Calculated properties

| Crystal | Symmetry | System | Functional | Mean atomic volume [A^3/atom] | measured |
|---|---|---|---|---|---|
| SnK<sub>2</sub>SeTe | P2<sub>1</sub>/m | [010] axis strained uniaxially by +1.5% | PET-OMAD-S (machine-learned potential) | 39 | - |
| MnP-type IrSi | Pnma | +1% biaxial strain in the (001) plane | TM | 14 | unstrained IrSi (Pnma): volume 13.99 Å³/atom (diffraction) |